| Formula | Space group | Case | Theory | Remark | Computed E_g [eV] | expt. |
|---|---|---|---|---|---|---|
| DyCd2 | P6/mmm | (11-20) surface, 7.4 Å film | PBEsol | - | 0.00 | - |
| Sc2InAlN4 | P4mm | (110) surface, 11.1 Å film | HSE06 | - | 1.86 | - |
| (100)-oriented Ti5Te surface | Cmmm | 8.1 Å thin film | LDA | - | 0.00 | - |
| MnAu2Zn | Fm-3m | - | HSE06 | - | 0.00 | - |
| KBH4 | P42/nmc | - | LAK | - | 6.50 | - |
| InAu2Sb | P-6m2 | - | HSE06 | - | 0.00 | - |
| Ba2CuP2O8 | C2/m | (001) surface, 13.2 Å film | HSE06 | not the ground state | 3.64 | - |
| cubic LaAlO3 | - | - | PBEsol+D3(BJ) | - | 3.42 | LaAlO3 (R-3c): band gap 5.6 eV (single crystal, optical measurement) |
| (100)-oriented W2CoPt surface | I4/mmm | 9.4 Å thin film | HSE03+SOC | - | 0.00 | - |
| SnGe4S2Te3 | R3m | - | HSE06 | - | 0.62 | - |
| CuBi3O6 | P2/m | (110) surface, 6.3 Å film | r2SCAN+D4 | - | 0.97 | - |
| Ru5Ni5IrCo | Imm2 | - | PBEsol | - | 0.00 | - |